YGa3Al2 (space group P-3m1, no. 164), (11-20) slab, 11.3-Å-thick slab by vdW-DF-C09 → calculated band gap Eg 0.00 eV
Y5NiAu4 (space group P4/mmm, no. 123), (110) slab, 7.5-Å-thick slab by HISS → calculated band gap Eg 0.00 eV
In2BiSbO8 (space group Immm, no. 71) by SCAN0 → calculated band gap Eg 2.21 eV
CaYAuAg (space group F-43m, no. 216) by vdW-DF-C09 → calculated band gap Eg 0.00 eV
CaZn2GaSi (space group I-4m2, no. 119), (100) slab, 4.0-Å-thick slab by mBEEF → calculated band gap Eg 0.00 eV
K2PdS2 (space group Immm), (100) surface, 7.2 Å film by HISS → calculated band gap Eg 1.33 eV
Ta3NbC2N2 (space group Pmm2) by PBEsol → calculated band gap Eg 0.00 eV
Au5Zn2Ga2 (space group C2/m, no. 12) by HSEsol → calculated band gap Eg 0.00 eV
PbCuAsF (space group P4/nmm, no. 129) by r²SCAN+SOC → calculated band gap Eg 0.00 eV
FeSi2 (space group Fm-3m), (110) surface, 9.4 Å film by WC → calculated band gap Eg 0.00 eV; vs experiment: bulk FeSi2 (beta (orthorhombic), Cmce): band gap 0.81 eV (single crystal, 4 K, optical transmission)
NbSn2S6 (space group R-3, no. 148) by LDA → calculated band gap Eg 0.00 eV
TiVO4 (space group C222_1, no. 20) by PBEsol+DMFT → calculated band gap Eg 0.00 eV